Formula, Space group, System, Theory, Calculated direct band gap [eV], experimental value
Y2GeSiO7, Cm, biaxially strained by -0.5% in the (010) plane, HSE06@PBE, 6.184, -
TiHfS2Se2, -, sheet, PBEsol, 0.656, -
Ga2SeS, P-6m2, -, HSE06, 1.930, -
delafossite CuInO2, -, -, LDA, 0.908, -
Al4PSbAs2, I-4, -, PBE, 1.108, -
LaScAl2O6, R32, -, GW (G0W0 from PBE), 6.151, -
Ba2PCl, R-3m, under uniaxial strain of +4.5% in the [1-100] direction, PBEsol, 0.861, -
Al6P5N, P31m, "+2.4% biaxial strain in the (0001) plane, other dimensions held", PBE, 1.372, -
Ba3WS6, Fm-3m, at a pressure of 4.5 GPa, B3LYP, 1.148, -
Mg2CdZnO4, P4mm, -, HSE06@PBE, 3.699, -
Zn2SeTe, P3m1, -, B3LYP, 1.681, "ZnSe0.5Te0.5 (alloy, F-43m): band gap 2.3 eV"
ZrCl4, P2/c, at a pressure of 4 GPa, PBE+D3(BJ), 3.182, -
ZrSiC2, P63mc, "under biaxial strain of -3% in the (0001) plane, other dimensions fixed", optB88-vdW, 0.833, -
NaNbS2, P63/mmc, "under biaxial strain of +3% in the (10-10) plane, other dimensions fixed", PBEsol, 1.129, -
In2GaAl2P5, R3m, +3.6% uniaxial strain along [1-100], HSE06, 1.712, -
HfTiO4, P-4m2, -, TPSS, 2.703, -
3R-WS2, -, biaxially strained by -2.4% in the (0001) plane, HSE06@PBE, 2.894, "unstrained WS2 (3R, R3m): smallest direct gap 2.06 eV (77 K, A exciton transition energy, exciton binding not added)"
PbNbAsO6, P312, -, GW (G0W0 from PBE), 2.780, -
TiSi2O6, C222, biaxially strained by -2.25% in the (100) plane, RPBE+U, 4.789, -
InGaAl2N4, Pm, -, PBEsol+D3(BJ), 1.718, -
LiCdPO4, I-4, biaxially strained by +1.6% in the (110) plane, HSE06@PBE, 5.328, -
Mg2GeO4, P-3m1, -0.5% biaxial strain in the (0001) plane, PBEsol, 3.295, "Mg2GeO4 (spinel, Fd-3m): optical gap 5.1 eV (film, spectroscopic ellipsometry)"
Sc2InGa2N5, Immm, -, r2SCAN+rVV10, 2.012, -
SiSe2, P3121, -, HSE06@PBE, 2.477, -
LaScO3, I4/mcm, at 10 GPa, PBEsol, 3.188, LaScO3 (Pnma) at ambient pressure: band gap 6.0 eV (onset of optical conductivity)
MgCd2SSe2, Imm2, -, PBE, 1.200, -
GeSbSe, Pnna, +1.5% biaxial strain in the (001) plane, HSE06@PBE, 1.167, -
InGaN2, Cm, -, PBE+D3(BJ), 0.379, "In0.5Ga0.5N (alloy, wurtzite, P63mc): band gap 1.75 eV (film, 295 K, optical absorption)"
Ga3AlN4, Cm, under uniaxial strain of -2.4% in the [001] direction, PBEsol, 2.348, "Ga3AlN4 (alloy, P63mc): band gap 3.95 eV (film, 106 nm, 300 K, spectroscopic ellipsometry)"
SnPtS4, P2/m, biaxially strained by -1% in the (100) plane, r2SCAN+rVV10, 1.440, -
YGa2AlN4, P3m1, -, HSE06@PBE, 3.259, -
GaAl2P3, I-4m2, -, HSE06@PBE, 2.603, -